Calculations on a neutral Ag vacancy in Ag2CdSn3Se2S6 (R-3m) with r2SCAN+rVV10 yield a change of the net moment by a vacancy of 0.00 μB.

With r2SCAN+rVV10, we obtain for trigonal Al1 As1 Ge1 O6 (#149) a formation energy of -2.1 eV per atom.

Calculations on cubic Mg₂RuH₆ (magnesium ruthenium hydride) (#225) with r2SCAN yield a shear modulus of 57 GPa and a Young's modulus of 139 GPa.

With HSE06, we obtain for TlCuGaO4 (P21/m) a calculated least direct gap of 1.37 eV.

Calculations on the (112̄0) facet of rhombohedral ordered W₀.₅Mo₀.₅O₃ (#160) with r2SCAN yield a surface energy of 0.8 J/m².

With r2SCAN+rVV10, we obtain for rhombohedral Ba₃BeO₄ (barium beryllium oxide) (#167) a magnetic moment of 0.0 μB per atom.

With HSE06, we obtain for PbHfO3 (P21/c) a calculated least direct gap of 3.85 eV and a calculated band gap with spin-orbit coupling of 3.65 eV. Experimentally, PbHfO3 (perovskite, Pbam) has a band gap of 3.4 eV (optical measurement).

Calculations on tetragonal Ba1 Ge2 La9 S8 (#129) (pair: Ba La) with a learned potential yield a cost of the cheapest exchange of two atoms by a learned potential, in cells that it relaxed and DFT didn't of -0.49 eV and a height of the lowest other order in the smallest cells, or in any if it lies clearly below the crystal, by a learned potential, in cells that it relaxed and DFT didn't of 0.0 meV per atom.

Calculations on the (0001) facet of rhombohedral CuAl₂Hf₂N₅ (copper aluminum hafnium nitride) (#166) with r2SCAN yield a surface energy of 2.2 J/m².

With r2SCAN, we obtain for Ru2AlAs (P21) a formation energy of -0.4 eV per atom.

With HSE06, we obtain for YTeBr (Pnma) a calculated band gap of 2.7 eV.

With r2SCAN+rVV10, we obtain for monoclinic Ag1 Cs1 K1 Nb1 S4 (#15) (spin-paired calculation) a volume of 29 Å³ per atom.

Calculations on Ti9O2N8 (C2/m) with r2SCAN yield a volume of 10 Å³ per atom.

With r2SCAN, we obtain for tetragonal Ca2 Mg2 O12 Si3 Zr1 (#142) a shear modulus of 92 GPa and a Young's modulus of 233 GPa.

With r2SCAN+rVV10, we obtain for the (110) facet of triclinic Cl10 La12 O25 W4 (#1) a surface energy of 0.8 J/m².

Calculations on cubic P2 S3 Si3 (#225) with the study of doping limits (r2SCAN, against HSE06's band edges) yield a p-type doping limit above the valence-band top of 0.88 eV and a n-type doping limit below the conduction-band bottom of -0.38 eV.

With r2SCAN, we obtain for Pd5Pb (R-3m) a volume of 16 Å³ per atom.

Calculations on tetragonal MgZn₂CrN₄ (magnesium zinc chromium nitride) (#121) with r2SCAN yield a volume of 11 Å³ per atom.

With r2SCAN, we obtain for orthorhombic Ca1 Ge1 Mn1 O4 (#62) a shear modulus of 44 GPa and a Young's modulus of 116 GPa.

Calculations on the (011̄2) facet of rhombohedral ordered Hf₀.₂Ti₀.₈N (#166) with r2SCAN yield a work function of 3.0 eV.

With r2SCAN+rVV10, we obtain for rhombohedral In₂Sn₂Te₃ (indium tin telluride) (#166) a magnetic moment of 0.0 μB per atom.

With r2SCAN, we obtain for Hf3TiN2 (Amm2) a density of 11.59 g/cm³, an energy above competing phases of 35 meV/atom, a cohesive energy of 6.91 eV/atom and a states at Fermi level of 0.42 per eV per atom.

With HSEsol, we obtain for monoclinic Be7 Cd1 Cu16 Si7 Sn1 Te32 (#8) a density of 5.79 g/cm³ and an energy above competing phases of 28 meV/atom.

Calculations on Ba5Sn4O13 (I4/mmm) with HSE06 yield a calculated least direct gap of 3.20 eV and a calculated band gap with spin-orbit coupling of 2.91 eV.

Calculations on the (211) facet of lanthanum stannate pyrochlore with r2SCAN (remark: may be polar) yield a surface energy of 1.8 J/m².

With r2SCAN, we obtain for the (110) facet of cubic intermetallic ThPd₆Sn (#225) a work function of 3.9 eV.

With r2SCAN, we obtain for the (301) facet of tetragonal Zr₂VSi₂ (zirconium vanadium silicide) (#127) a work function of 3.9 eV.

With r2SCAN, we obtain for the (211) facet of tetragonal Ba3 Ge1 O5 (#130) a surface energy of 0.9 J/m².

With r2SCAN+U, we obtain for monoclinic O6 Si2 Ti1 (#5) a magnetic moment of 0.0 μB per atom.

With r2SCAN+rVV10, we obtain for the (110) surface of Al3SbP2 (Cmc21) an ionization energy of 5.7 eV.

Calculations on GeSi11C12 (P31m) with r2SCANh yield a volume of 10 Å³ per atom.

Calculations on cubic BeWO₄ (beryllium tungstate) (#223) with r2SCAN yield a density of 3.04 g/cm³, an energy above competing phases of 54 meV/atom and a cohesive energy of 6.34 eV/atom.